wurtzite cadmium(II) telluride, neutral missing Cd atom, 36-atom cell by revPBE+D3(BJ) -> calculated widest gap near the Fermi level 0.972 eV, calculated gap between filled and empty levels 0.000 eV; vs measured: CdTe (P63mc): band gap 1.47 eV (film, UV-Vis absorption)
Ga5AlN5P [R3], neutral P-on-N antisite (site 3 of 3), 24-atom cell, from the pure elements by SCAN (remark: doubtful: it includes the strain energy of another functional's geometry) -> formation energy 2.71 eV
Ga₂Al₃AsSb₄ [Cm], neutral missing Sb atom (site 2 of 4), 30-atom cell, from the pure elements by GGA-PBEsol (remark: doubtful) -> formation energy 2.72 eV
TiNbCu₄ (110) [Amm2], 5.7 Å film by GGA-PBEsol -> work function 4.03 eV
scandium orthoaluminate [R3c] by LDA -> volume 9.4 Å³/atom; vs measured: ScAlO3 (Pnma): volume 9.30 Å³/atom (293 K, diffraction)
V₂PAsS₆ [Cm], nanosheet, 1 layer by LDA -> density of states within about 0.2 eV of the Fermi level 0.547 states/eV per atom, spin polarisation near the Fermi level 99.56 %, largest spin moment on one atom 2.106 μB
Y2HfO5 [Cmcm], (001) surface, 10.9 Å film by GGA-PBEsol -> ionization energy 4.43 eV
monoclinic CoGe [C2/m] by r²SCAN (remark: doubtful: it includes the strain energy of another functional's geometry) -> formation energy -0.05 eV/atom
barium disulfide (100) [Cmmm], 8.6 Å film by LAK (remark: doubtful: it includes the strain energy of another functional's geometry) -> surface energy 0.87 J/m2
MgCePd [P-62m], Cu substituting for Pd (9-fold site), 1 in 9 by GGA-PBEsol -> substitution energy 1.44 eV
TiAu₂ [I4/mmm] by GGA-PBE -> volume 17.3 Å³/atom; vs measured: volume 16.74 Å³/atom (diffraction)
Ca₃GaAl₂Sb (100) [Imm2], 4.3 Å film by LDA (remark: doubtful: it includes the strain energy of another functional's geometry) -> surface energy 0.87 J/m2